## Sm2Mn3Si5 (Ibam)
PBE results
unit-cell parameter a: 9.596 angstrom
cell length b: 12.08 angstrom
lattice parameter c: 5.482 angstrom

## Cs6CoZnCl10 (I-42m, tetragonal), -2.4% [110] uniaxial strain
PBEsol results
unit-cell parameter a: 9.018 angstrom
lattice parameter c: 14.46 angstrom
calculated density: 3.605 g/cm^3
average nearest-neighbor distance ⟨dNN⟩: 2.759 angstrom
shortest center-to-vertex distance in the Cl coordination polyhedron: 2.219 angstrom
longest Cl–X distance (X = first-shell neighbor): 3.616 angstrom

## Nb2WMoS8 (P3m1), +2% biaxial strain in the (0001) plane
PBE+D3(BJ) results
remark: doubtful
electronic DOS in a window of about ±0.4 eV centered on the Fermi energy: 0.358 states/eV per atom

## Hf2RhGa (Pmmm, orthorhombic)
PET-OMat-S (machine-learned potential) results
Hill shear modulus: 28.36 GPa
Young's modulus (Voigt–Reuss–Hill average): 79.59 GPa
ν_VRH: 0.403
longitudinal sound velocity vl (polycrystalline): 3.778 km/s
transverse elastic wave velocity in the polycrystal: 1.520 km/s
Debye temperature derived from elastic moduli: 195.9 K

## TiGeO4 (P-421m)
PBE results
remark: doubtful: it includes the strain energy of another functional's geometry
ΔEf: -2.28 eV/atom

## NaSr2LaTi4O12 (P-42m, tetragonal), (001)-plane biaxial strain: +1.6%, cell clamped out of plane
HSE03 results
theoretical band gap: 2.97 eV

## VNb2TaO8 (P2/m, monoclinic), +2% [100] uniaxial strain
PBE results
atomic volume: 11.6 Å3/atom

## GeC (P3m1, trigonal)
r²SCAN results
ΔEf: 0.31 eV/atom

## ordered Mg0.5Hg0.5S (P4/mmm, tetragonal)
PBEsol results
ΔEf: -0.73 eV/atom

## rock salt CeSb, (001) biaxial strain, ε = +2%
TPSS results
magnetic moment per atom: 0.43 μB/atom
measured: unstrained CeSb (field-aligned paramagnetic phase above the 1/3 plateau, Fm-3m): saturation moment per atom = 1 μB (single crystal, SQUID magnetometry)

## Al2Ge2O5 (P-3m1)
rev-vdW-DF2 results
calculated density: 4.612 g/cm^3
average nearest-neighbor distance ⟨dNN⟩: 2.068 angstrom
unit-cell parameter a: 2.988 angstrom
mean distance d_avg of the 3 nearest atoms from the Al site: 1.841 angstrom

## KCaBi (P4/nmm, tetragonal)
PBEsol results
atomic volume: 39.7 Å3/atom